Simulation summary

Experimentally, ZnTe (P63mc) has a volume of 27.59 Å³/atom (diffraction). r2SCAN+D3(BJ) gives hexagonal ZnTe (P63mc) a V/N of 27.8 Å^3/atom.
DFT-PBEsol gives B1 NaBr (biaxially strained by -1.5% in the (110) plane) a direction-averaged hole mass mh (harmonic mean) of 0.981 mₑ, an energy relative to the unstrained structure of 1.551 meV atom⁻¹ and an average in-plane stress (tensile positive) of -0.637 GPa.
optB86b-vdW predicts that FeSi-type PdAl has a calculated band gap of 0.00 eV.
DFT (LDA) predicts that Hf2N2S (P-3m1) has a calculated band gap of 0.74 eV.
DFT-r2SCAN predicts that In2NP (R3m) has a density ρ of 5.593 g/cm^3, an average nearest-neighbor distance of 2.274 Å, a lattice parameter along the a axis of 3.839 Å, a unit-cell edge length c of 19.16 Å and a mean distance d_avg of the 4 nearest atoms from the P site of 2.485 Å.
DFT-PBE predicts that zircon-type YAsO4 (I41/amd) has a calculated band gap of 3.70 eV.
When HfN (Fm-3m) is measured, the formation enthalpy is -369.3 kJ/mol (298 K). RPBE gives rock-salt HfN (Fm-3m) an E_form of -1.56 eV atom⁻¹.
In experiments on unstrained BP (F-43m), the volume is 11.77 Å³/atom (diffraction). PET-MAD-S 1.6 (machine-learned potential) gives cubic BP (uniaxial [110] strain of -0.5%) a V/N of 11.7 Å^3/atom.
Measurements on BeS (F-43m) find a band gap of 5.5 eV. GW (G₀W₀@PBEsol) gives zinc-blende BeS (F-43m) a calculated band gap of 4.36 eV.
DFT-r2SCAN gives Hf2ZrC2N (P-3m1) a near-Fermi-level density of states (DOS, window half-width ≈ 0.2 eV) of 0.152 states/eV per atom.
DFT-r2SCAN predicts that TaTiCo6 (P-6m2) (remark: without LO-TO splitting) has a maximum zone-center phonon frequency (no LO-TO splitting) of 311 cm-1.
DFT-PBEsol predicts that rock-salt ScS (Fm-3m) (at 2 GPa) has an electron mean free path at room temperature of 3.521 nm.
DFT (LDA) predicts that CdZnSSe (P3m1) has a compression modulus of 67 GPa.
GW (G₀W₀@PBE) gives In2GaN3 (P-3m1) (in the Sc2GaN3 lattice) a calculated band gap of 1.69 eV.
MACE-MPA-0 (machine-learned potential) gives Ga2AlN3 (P-3m1) a V/N of 9.3 Å^3/atom.
DFT-r2SCAN gives GaAlN2 (P4/mmm) (uniaxial [001] strain of -1%) a V/N of 8.8 Å^3/atom.
PET-OMAD-S (machine-learned potential) gives CuInS2 (R-3m) a c44 of 2.27 GPa and a Poisson's ratio (Voigt–Reuss–Hill average) of 0.417.
DFT-PBEsol predicts that SrPbW2O8 (I-4) has a V/N of 14.7 Å^3/atom.
PET-MAD-S 1.6 (machine-learned potential) predicts that Zn2SeTe (P-4m2) (uniaxial [001] strain of +2%) has a V/N of 25.7 Å^3/atom.
DFT-PBEsol gives CuAu-type InGaP2 (biaxially strained by +3% in the (001) plane) a V/N of 23.2 Å^3/atom.
SevenNet-l3i5 (machine-learned potential) predicts that ScAlN2 (P3m1) (+0.8% biaxial strain in the (0001) plane) has an energy relative to the unstrained structure of 1.173 meV atom⁻¹ and an average in-plane stress (tensile positive) of 1.823 GPa.
DFT-PBEsol predicts that Lu (P63/mmc) (uniaxial [0001] strain of -1%) has a ρλ figure of merit for basal-plane transport of 13.53 10⁻¹⁶ Ω m², a c-axis resistivity–mean free path product of 5.745 10⁻¹⁶ Ω m², an energy relative to the unstrained structure of 0.801 meV atom⁻¹ and a uniaxial tensile stress (negative in compression) of -0.982 GPa.
Experimentally, SrS (Fm-3m) has a bulk modulus of 58 GPa (powder). DFT-PBEsol predicts that rock-salt SrS has a compression modulus of 53 GPa.
r2SCAN+rVV10 predicts that OsC2 (Immm) (in the OsB2 lattice) has a calculated band gap of 0.00 eV.
Measurements on Mg0.5Zn0.5O (alloy) find a band gap of 4.5 eV (film). DFT (LDA) gives MgZnO2 (R-3m) (biaxially strained by +4.5% in the (0001) plane) a calculated band gap of 2.38 eV.
When TiAl (P4/mmm) is measured, the resistivity is 31 μΩ cm (295 K). DFT-r2SCAN gives TiAl (P-3m1) an electron-phonon resistivity at 300 K of 41.2 μΩ-cm.
DFT-PBEsol predicts that B1 CsH has a direction-averaged hole mass mh (harmonic mean) of 0.615 mₑ, a G_Hill of 7.52 GPa, a Hill Young's modulus EH of 18.13 GPa, a c11 of 26.51 GPa, a c12 of 2.12 GPa and a c44 of 5.39 GPa.
PET-OMAD-S (machine-learned potential) predicts that Al2NP (P3m1) has a G_Hill of 45.10 GPa, a Hill Young's modulus EH of 119.2 GPa, a c11 of 166.2 GPa, a c12 of 76.53 GPa, a c13 of 66.85 GPa and a c33 of 264.3 GPa.
Measurements on Mg2Si (Fm-3m) find a = 6.351 Å and a density of 1.94 g/cm³ (fluorite, 293 K). DFT-PBEsol predicts that Mg2Si (Fm-3m) has a lattice parameter along the a axis of 6.324 Å, a density ρ of 2.015 g/cm^3, an average nearest-neighbor distance of 2.738 Å and an average distance from Si to its 8 nearest neighbors of 2.738 Å.
DFT-PBEsol predicts that WNi (Pm-3m) (remark: doubtful: the cell is unstable against strain in DFT) has a c11 of 142.6 GPa, a c12 of 356.4 GPa and a c44 of 89.53 GPa.
In experiments on Ga2O3 (α (corundum), R-3c) at ambient pressure, the smallest direct gap is 5.3 eV. HSE06@PBE predicts that α-Ga2O3 (R-3c) (at 3 gigapascals) has a calculated smallest direct gap of 4.778 eV.
r2SCAN+rVV10 predicts that Sc2InN3 (I4/mmm) (biaxially strained by -0.75% in the (001) plane) has an effective mass of electrons of 0.32 mₑ.